Simulation summary

NaMnH3 (Pm-3m), +1.5% biaxial strain in the (111) plane, other dimensions held | PBEsol (remark: not the ground state) | mean nearest-neighbour (NN) spacing: 2.017 angstrom | minimum first-shell distance around H: 1.865 angstrom | longest H–neighbour distance in the first coordination sphere: 1.865 angstrom
MoSn2 (I4/mmm) | PBE | bulk modulus K: 114 GPa
ordered MgSn0.5Si0.5N2 (I-4), +2% biaxial strain parallel to (001), zero out-of-plane strain | HSE06@PBE | computed smallest direct gap: 3.446 eV
PbSnPBi (R3m) | PBE+D3(BJ) (remark: without LO-TO splitting) | highest Γ-point phonon frequency: 342 cm⁻¹
ordered SnS1.75Se0.25 (R3m) | HSE06@PBE | computed smallest direct gap: 1.659 eV
cinnabar-phase mercury selenide | LDA (remark: doubtful) | DOS within ~0.2 eV of EF: 0.446 states/eV per atom
ordered InTe0.5Se0.5 (P4/mmm), external pressure of 6 GPa | LDA (remark: doubtful: the k-mesh, or the interpolation on it, may be too coarse) | DOS within ~0.2 eV of EF: 0.522 states/eV per atom | average Fermi velocity: 6.693 10⁵ m/s
Ti3VSi2Ge2 (Pmmm), -0.8% biaxial strain in the (001) plane | PBE | volume: 14.9 Å3/atom
BaPbO2S (P4/mmm), external pressure of 1.5 GPa | PBE | computed energy band gap: 0.00 eV
Ta3VO10 (Pm), +3% (001) biaxial strain | r2SCAN (remark: doubtful) | average electron effective mass: 4.04 mₑ
Na4LiF5 (I4/mmm) | PBE | ΔEf: -2.72 eV/atom
Mg2SmNd (Fm-3m) | r2SCAN | computed energy band gap: 0.00 eV
NbW2O8 (Cmmm) | PBE | computed energy band gap: 0.00 eV
SnSi3O8 (P2/m), +1.5% uniaxial strain along [001] | PBEsol | longest Sn–neighbour distance in the first coordination sphere: 2.092 angstrom | average Poisson strain: -0.497 %
CaC2-type barium peroxide | PBEsol | volume: 16.3 Å3/atom [measured: volume 16.33 Å³/atom (diffraction)]
chalcostibite-type copper antimony diselenide, -3% biaxial strain parallel to (010), zero out-of-plane strain | PW91 | strain energy: 16.16 meV per atom | mean in-plane stress σ∥ (positive = tensile): -3.820 GPa